Simulation summary

## ZnHfS2O in Cc
HSE06 hybrid DFT results
formation energy: -1.75 eV per atom

## ordered MoSi0.5Ge0.5 in Cmmm
PET-OMat-S (machine-learned potential) results
lowest optical phonon at the zone centre (negative if imaginary): -164.3 cm⁻¹

## TiAuIn2 in P4/mmm
DFT (PBEsol) results
bulk modulus: 113 GPa

## CuPd2Sn in Fm-3m
BEEF-vdW results
remark: without LO-TO splitting
highest zone-center phonon: 166 cm⁻¹

## ordered ZnSe0.125Te0.875 in P-42m
Stillinger-Weber (force field) results
bulk modulus: 57 GPa

## ordered Sn0.25Si0.25Ge0.5 in Pmn21
AM05 results
energy of mixing from SnGe and SiGe in the Pmna structure: 40.32 meV/atom

## Y6NbS12 in R-3
MACE-MPA-0 (machine-learned potential) results
remark: without LO-TO splitting
highest zone-center phonon: 338 cm⁻¹

## Ru2NiAl3 in P4/mmm, lattice fixed to that of Ru2RhAl3
PET-OMat-S (machine-learned potential) results
lowest optical phonon at the zone centre (negative if imaginary): 115.7 cm⁻¹

## BaSi4O9 in C2
r2SCAN meta-GGA results
electron effective mass: 0.70 electron masses

## LaYPt2 in Amm2, -0.8% (001) biaxial strain
DFT (PBEsol) results
density of states within about 0.2 eV of the Fermi level: 0.669 states/eV per atom
mean Fermi velocity: 4.779 10⁵ m/s
energy relative to the unstrained cell: 1.365 meV/atom
mean in-plane stress, positive in tension: -1.166 GPa

## beta-PdCu
DFT (PBEsol) results
volume: 13.0 Å³ per atom
measured: volume 13.34 Å³/atom (diffraction)

## NS2 in Im-3
rVV10 results
volume: 20.8 Å³ per atom